Calculated properties

## ordered In0.4Ga0.6As0.8Sb0.2 in No. 160
GFN1-xTB (tight binding) results
remark: without LO-TO splitting
maximum zone-center phonon frequency (no LO-TO splitting): 256 1/cm

## ordered NaInTe0.5Se1.5 in No. 5
r2SCAN meta-GGA results
remark: without LO-TO splitting
maximum zone-center phonon frequency (no LO-TO splitting): 211 1/cm

## ZrGeO4 in No. 65
r2SCAN meta-GGA results
remark: without LO-TO splitting
maximum zone-center phonon frequency (no LO-TO splitting): 805 1/cm
measured: ZrGeO4 (I41/a): highest zone-centre phonon = 802 cm⁻¹ (powder, Raman spectroscopy)

## Hf2SiPTe2 in No. 115
rVV10 results
remark: without LO-TO splitting
maximum zone-center phonon frequency (no LO-TO splitting): 361 1/cm

## OsGa3 intermetallic in No. 136
r2SCAN meta-GGA results
remark: without LO-TO splitting
maximum zone-center phonon frequency (no LO-TO splitting): 308 1/cm

## ordered Sn0.25Si0.75 in No. 59, (010) in-plane biaxial strain of -2.25%, no out-of-plane cell relaxation
DFT-LDA results
remark: without LO-TO splitting
maximum zone-center phonon frequency (no LO-TO splitting): 514 1/cm

## Cd7S2Se3Te2 in No. 160
PET-MAD-S 1.6+D3(BJ) (machine-learned potential) results
remark: without LO-TO splitting
maximum zone-center phonon frequency (no LO-TO splitting): 285 1/cm

## Ru5Pt intermetallic in No. 189
PET-MAD-S 1.6 (machine-learned potential) results
remark: without LO-TO splitting
maximum zone-center phonon frequency (no LO-TO splitting): 238 1/cm

## molybdenum phosphide (MoP) in No. 187, (11-20) in-plane biaxial strain of +3%, no out-of-plane cell relaxation
DFT-LDA results
remark: without LO-TO splitting
maximum zone-center phonon frequency (no LO-TO splitting): 386 1/cm
measured: unstrained MoP (P-6m2): highest zone-centre phonon = 409 cm⁻¹ (single crystal, Raman at room temperature)

## Ta2MoCB2 in Pm
MACE-MPA-0 (machine-learned potential) results
remark: without LO-TO splitting
maximum zone-center phonon frequency (no LO-TO splitting): 742 1/cm

## BaMnGe in P4/nmm, -3% biaxial strain in the (100) plane
PET-OMat-S (machine-learned potential) results
remark: without LO-TO splitting
maximum zone-center phonon frequency (no LO-TO splitting): 253 1/cm

## barium zirconium lead oxide (Ba4Zr3PbO12) in No. 229, -1.6% [111] uniaxial strain
SevenNet-l3i5 (machine-learned potential) results
remark: without LO-TO splitting
maximum zone-center phonon frequency (no LO-TO splitting): 744 1/cm

## ScPtCuIn in F-43m, on the lattice of ScPtPdIn
HSE12 results
remark: without LO-TO splitting
maximum zone-center phonon frequency (no LO-TO splitting): 221 1/cm

## Ru2Al3 intermetallic in No. 139, -4.5% equibiaxial strain in (110)
DFT (PBEsol) results
remark: without LO-TO splitting
maximum zone-center phonon frequency (no LO-TO splitting): 469 1/cm

## Ta5W intermetallic in No. 12
DFT (PBEsol) results
remark: without LO-TO splitting
maximum zone-center phonon frequency (no LO-TO splitting): 174 1/cm

## lithium vanadium fluoride (LiVF6) in No. 225
DFT (PBEsol) results
remark: without LO-TO splitting
maximum zone-center phonon frequency (no LO-TO splitting): 677 1/cm

## RbNaZnO2 in I4mm
SevenNet-l3i5 (machine-learned potential) results
remark: without LO-TO splitting
maximum zone-center phonon frequency (no LO-TO splitting): 770 1/cm

## YScAlN3 in P3m1, +0.8% uniaxial strain along [1-100]
r2SCAN meta-GGA results
remark: without LO-TO splitting
maximum zone-center phonon frequency (no LO-TO splitting): 679 1/cm

## ordered In0.8Ga0.2P0.8Sb0.2 in No. 44
r2SCAN meta-GGA results
remark: without LO-TO splitting
maximum zone-center phonon frequency (no LO-TO splitting): 333 1/cm

## lithium silver chloride (LiAgCl2) in No. 115
PET-MAD-S 1.6 (machine-learned potential) results
remark: without LO-TO splitting
maximum zone-center phonon frequency (no LO-TO splitting): 347 1/cm

## SnZr3STe7 in No. 156, -2.4% equibiaxial strain in (0001)
rVV10 results
remark: without LO-TO splitting
maximum zone-center phonon frequency (no LO-TO splitting): 265 1/cm

## Sb2O3 in No. 14, -1.2% equibiaxial strain in (010)
rVV10 results
remark: without LO-TO splitting
maximum zone-center phonon frequency (no LO-TO splitting): 583 1/cm
measured: unstrained Sb2O3 (Pccn): highest zone-centre phonon = 683 cm⁻¹ (by Raman scattering)

## ordered In0.5Al1.5NP in No. 156
HISS results
remark: without LO-TO splitting
maximum zone-center phonon frequency (no LO-TO splitting): 747 1/cm

## VPt2Ag intermetallic in No. 123
DFT (PBEsol) results
remark: without LO-TO splitting
maximum zone-center phonon frequency (no LO-TO splitting): 296 1/cm

## Ba2Mn4PbGe3 in Amm2
DFT (PBEsol) results
remark: without LO-TO splitting
maximum zone-center phonon frequency (no LO-TO splitting): 283 1/cm

## CuAu-ordered CuAlSe2, +1.6% [110] uniaxial strain
DFT-LDA results
remark: without LO-TO splitting
maximum zone-center phonon frequency (no LO-TO splitting): 378 1/cm

## PtSSe in No. 166
rVV10 results
remark: without LO-TO splitting
maximum zone-center phonon frequency (no LO-TO splitting): 310 1/cm

## Sr3Ca5As4 in C2, +3.38% shear strain between [010] and [001]
MACE-MPA-0+D3(BJ) (machine-learned potential) results
remark: without LO-TO splitting
maximum zone-center phonon frequency (no LO-TO splitting): 205 1/cm

## palladium germanide (Pd4Ge) in No. 65
r2SCAN meta-GGA results
remark: without LO-TO splitting
maximum zone-center phonon frequency (no LO-TO splitting): 239 1/cm

## magnesium scandium hafnium oxide (MgSc2HfO6) in No. 148
HSEsol results
remark: without LO-TO splitting
maximum zone-center phonon frequency (no LO-TO splitting): 679 1/cm

## Fe7Al2 intermetallic in No. 164
PET-OMat-S (machine-learned potential) results
remark: without LO-TO splitting
maximum zone-center phonon frequency (no LO-TO splitting): 354 1/cm

## magnesium thallium bismuth chloride (MgTlBiCl6) in No. 149
rVV10+SOC results
remark: doubtful: it relaxed to a cell whose proportions differ from the given one's by over 8%; without LO-TO splitting
maximum zone-center phonon frequency (no LO-TO splitting): 258 1/cm